DFT-r2SCAN run on Tl2NiSi2O6 (space group Fdd2, #43) finished: maximum site-projected spin moment = 1.690 μ_B
DFT (LDA) run on Nb4CN2 (space group I4/mmm, #139) finished: calculated band gap E_g = 0.00 eV
DFT-PBEsol run on cubic Cs3Sb, ε_[110] = +2.4%, uniaxial (remark: without LO-TO splitting) finished: top zone-centre optical mode = 75 cm-1
HSE06@PBE run on Zn2HfSnO6 (space group R3), at 8 GPa finished: calculated direct band gap = 4.853 eV
DFT-PBEsol run on VNb3N4 (space group R-3m, #166), under an applied pressure of 10 GPa finished: mean atomic volume = 9.7 Å^3/atom
DFT-r2SCAN run on HfZrN2O (space group Cm, #8), +1.5% equibiaxial strain in (010) finished: mean atomic volume = 12.2 Å^3/atom
BLYP run on novgorodovaite (CaCH2O3Cl) (remark: doubtful) finished: m_h* (harmonic average over directions) = 2.721 m₀
PBE+D3(BJ) run on ordered SnS1.25Se0.75 (space group P3m1, #156), +3% equibiaxial strain in (0001) finished: mean atomic volume = 24.4 Å^3/atom
DFT-r2SCAN run on Cu2InGaO4 (space group C2/m) finished: average electron effective mass = 0.48 m₀
DFT-PBE run on MnFeCo2Ni4 (space group Pmm2, #25), +0.5% equibiaxial strain in (010) finished: mean density of states in a window of roughly ±0.2 eV centred on E_F = 0.901 states/eV per atom, spin polarization near the Fermi level = -33.14 %, maximum site-projected spin moment = 3.258 μ_B, ΔE vs. the undeformed cell = 0.373 meV atom⁻¹, average in-plane normal stress (+ tensile, − compressive) = 1.075 GPa
HSE06@PBE run on cristobalite-type BAsO4 finished: calculated band gap E_g = 6.31 eV
PBE+D3(BJ) run on Zr2TiSSe5 (space group Cm, #8), under an applied pressure of 1 GPa finished: mean density of states in a window of roughly ±0.2 eV centred on E_F = 0.161 states/eV per atom
PET-OMat-S (machine-learned potential) run on Li2Al4PtNi (space group R-3m) finished: mean atomic volume = 13.4 Å^3/atom
DFT-PBE run on eitelite Na2MgC2O6, under an applied pressure of 5 GPa finished: mean atomic volume = 10.2 Å^3/atom [measured: Na2MgC2O6 (R-3) at ambient pressure: volume 10.52 Å³/atom (diffraction)]
PET-OMAD-S+D3(BJ) (machine-learned potential) run on Mo4S7Se (space group Cm) finished: E_f = -1.04 eV/atom
optB88-vdW run on MoTaTe4 (space group P-6m2, #187) finished: E_f = -0.28 eV/atom